Calculated properties

Within DFT (r2SCAN), MoTa4Ti (space group No. 12) (+0.75% uniaxial strain parallel to [100]) is found to have an a-axis length of 10.37 Å, a b-axis length of 3.218 Å, a cell parameter along the c axis of 6.616 Å, a mass density of 13.76 g/cm³, a ⟨dNN⟩ of 2.775 Å and a minimum first-shell distance around Mo of 2.737 Å.
Within DFT-PBEsol, Ba2RuN2 (space group I4/mmm) is found to have a min. optical phonon freq. at Γ (imag. as negative) of 75.54 cm-1.
As measured, I2Pb (layered hexagonal, P-3m1) has a highest zone-centre phonon of 94.1 cm⁻¹ (film, 300 K, Raman). Within r2SCAN+rVV10, 6H-I2Pb (space group No. 156) (remark: without LO-TO splitting) is found to have a highest Γ-point phonon frequency of 127 cm-1.
In the lab, ScCuO2 (P63/mmc) shows a volume of 12.77 Å³/atom (100 K, diffraction). ScCuO2 (space group C2/m) was studied in LDA+U, where its cell volume per atom equals 12.1 Å^3/atom.
InIrNiSc (space group No. 216) was studied in MACE-MPA-0 (machine-learned potential), where its cell volume per atom equals 16.4 Å^3/atom.
AgAu5Pt2 (space group No. 139) (-3% uniaxial strain parallel to [110]) was studied in DFT (r2SCAN), where its strain averaged over the two transverse directions equals 1.419 %.
Within DFT (r2SCAN), BaBSe3 (space group P1) is found to have a cell volume per atom of 29.5 Å^3/atom.
Within DFT-PBEsol, Al2CaP2 (space group No. 166) is found to have a min. optical phonon freq. at Γ (imag. as negative) of 119.7 cm-1.
Mg2O4Zr (space group No. 12) was studied in OFR2, where its directionally averaged hole effective mass (harmonic mean) equals 0.940 mₑ.
SrBi2O6 (space group P-31m) (+4.5% biaxial strain in the (10-10) plane, other dimensions held) was studied in PET-MAD-S 1.6 (machine-learned potential), where its min. optical phonon freq. at Γ (imag. as negative) equals 79.36 cm-1.
Rb2Na2MgZn3As4 (space group Fmm2) (at 3 GPa) was studied in hybrid DFT (HSE06), where its a-axis length equals 8.408 Å, its b-axis length equals 8.448 Å, its cell parameter along the c axis equals 15.62 Å, its mass density equals 4.414 g/cm³, its ⟨dNN⟩ equals 2.765 Å and its minimum first-shell distance around Na equals 3.032 Å.
CeNaS2 (space group No. 166) was studied in AM05, where its largest local spin magnetic moment μ_spin equals 0.917 μB.
SbAlO2S (space group P4mm) was studied in hybrid DFT (HSE06), where its average electron effective mass equals 0.38 mₑ.
Within r2SCAN-L, ordered SnS0.5Se0.5Te (space group No. 156) (+2% (0001) biaxial strain, out-of-plane dimension fixed) is found to have an electronic density of states near the Fermi level (within about 0.2 eV) of 0.183 states/eV per atom.
Within SevenNet-0+D3(BJ) (machine-learned potential), ordered Cd1.5Hg0.5MnTe3 (space group No. 156) (remark: not the ground state) is found to have a min. optical phonon freq. at Γ (imag. as negative) of 13.49 cm-1.
Within HISS, Zn2Si (space group R-3m) is found to have a cell volume per atom of 16.4 Å^3/atom.
Within PET-MAD-S 1.6 (machine-learned potential), CsLaS2 (space group No. 160) is found to have a lattice thermal conductivity at 300 K, averaged over x, y and z of 2.695 W/m-K, a 300 K lattice thermal conductivity (LTC) transverse to the c axis of 3.250 W/m-K, a κL along the c axis at 300 K of 1.585 W/m-K and a mean phonon thermal conductivity κph at 300 K, excluding phonon-isotope scattering of 2.699 W/m-K.
Within DFT (r2SCAN), ordered Mg0.75Zn0.25ZrBi (space group No. 107) is found to have an E_f of -0.41 eV/atom.
Within DFT (r2SCAN), CaHIO (space group No. 186) (pressure: 1.5 GPa) is found to have a static εr of 7.4.
Within DFT (LDA), NiPtY (space group No. 74) (remark: doubtful: the average over energy may be far from the value at the Fermi level itself, and can even change the other way) is found to have an electronic density of states near the Fermi level (within about 0.2 eV) of 0.553 states/eV per atom.
Within DFT (r2SCAN), Ag4Te4Ti (space group No. 121) (under biaxial strain of -3% in the (110) plane) is found to have a cell volume per atom of 28.5 Å^3/atom.
Pb4Sr (space group No. 139) was studied in DFT-PBEsol (remark: without LO-TO splitting), where its highest Γ-point phonon frequency equals 105 cm-1.
Within hybrid DFT (HSE06), Cu3SSe2TaTe (space group No. 8) (remark: doubtful: it includes the strain energy of another functional's geometry) is found to have an enthalpy of mixing ΔH_mix from the R3m end members Cu3TaS3Te and Cu3TaSe3Te of -0.653 meV per atom.
SnGe (space group Imm2) (+3.38% shear strain between [010] and [100]) was studied in DFT (r2SCAN), where its min. optical phonon freq. at Γ (imag. as negative) equals 37.43 cm-1.
Bi2KMg4Sb (space group No. 123) (+1.6% uniaxial strain parallel to [001]) was studied in hybrid DFT (HSE06), where its theoretical lowest direct band-gap energy E_dir equals 1.326 eV, its strain-induced change in total energy equals 0.803 meV per atom and its uniaxial stress (tension positive) equals 0.502 GPa.
Within PBEsol+D3(BJ), AlIn2P3 (space group No. 156) is found to have a cell volume per atom of 23.4 Å^3/atom.
GaIn6Sb2As5 (space group R3m) was studied in DFT-PBEsol, where its E_f equals -0.13 eV/atom.
Ir7Ni (space group No. 225) was studied in SCAN, where its electronic density of states near the Fermi level (within about 0.2 eV) equals 0.804 states/eV per atom, its degree of spin polarisation around EF equals -11.18 % and its largest local spin magnetic moment μ_spin equals 1.196 μB.
PbLa2SnO6 (space group R3) was studied in hybrid DFT (HSE06), where its Debye characteristic temperature from elastic data equals 299.6 K.
Cr2Ta (space group No. 227) (-1% uniaxial strain parallel to [111]) was studied in DFT (r2SCAN), where its electronic density of states near the Fermi level (within about 0.2 eV) equals 0.854 states/eV per atom, its strain-induced change in total energy equals 1.097 meV per atom and its uniaxial stress (tension positive) equals -2.560 GPa.
Within DFT-PBEsol, O2SeSnV4 (space group No. 187) is found to have an electronic density of states near the Fermi level (within about 0.2 eV) of 0.575 states/eV per atom, a polycrystalline shear modulus in the Voigt-Reuss-Hill approximation of 47.43 GPa, a polycrystalline Young's modulus (Hill) of 129.8 GPa, a c11 of 233.3 GPa, a c12 of 189.6 GPa and a c13 of 83.60 GPa.
Within SCAN+rVV10, ordered Mg0.4Cd0.6Se0.2S0.8 (space group No. 8) (remark: doubtful: it includes the strain energy of another functional's geometry) is found to have an enthalpy of mixing ΔH_mix from the Cm end members Mg2Cd3Se5 and Mg2Cd3S5 of 10.94 meV per atom.